tetragonal lead disulfide (PbS2) (#140) by r2SCAN → formation energy -0.40 eV per atom
orthorhombic CuSbS (#62) by r2SCAN+rVV10 → formation energy -0.19 eV per atom
LBO (LBO) by r2SCAN → formation energy -2.59 eV per atom; vs expt.: formation enthalpy = -2335.9 kJ/mol (orthorhombic, 298 K)
tetragonal Ti4N5 (#87) by r2SCAN+rVV10 → formation energy -1.80 eV per atom
tetragonal RuLa5Te4 (#87) by r2SCAN+rVV10 → formation energy -1.52 eV per atom
cubic Nb3Hf3N (#227) by r2SCAN → formation energy -0.52 eV per atom
Ce2Ni2Rh4B (I4/mmm) by r2SCAN → formation energy -0.71 eV per atom
cubic Zr7LaBa8O24 (#221) by r2SCAN0 → formation energy -3.50 eV per atom
B2 GaNi (#221) by LDA → formation energy -0.43 eV per atom; vs expt.: formation enthalpy = -89.7 kJ/mol (give or take 0.02, by high-temperature direct synthesis calorimetry)
hexagonal niobium(IV) selenide (NbSe2) (#194) by vdW-DF3-opt2 → formation energy -0.88 eV per atom
cubic lanthanum indium oxide by r2SCAN → formation energy -2.51 eV per atom
monoclinic RuIn7Mg8F40 (#5) by r2SCAN → formation energy -3.14 eV per atom
PbSc2I2 (R-3m) by r2SCAN+rVV10 → formation energy -1.04 eV per atom
monoclinic Ni5Ta (#12) by r2SCAN+rVV10 → formation energy -0.20 eV per atom
IrOsSb4C6O6F26 (P1) by r2SCAN+rVV10 → formation energy -1.90 eV per atom
rhombohedral dibismuth tritelluride by optB86b-vdW → formation energy -0.22 eV per atom; vs expt.: formation enthalpy = -77.4 kJ/mol (298 K)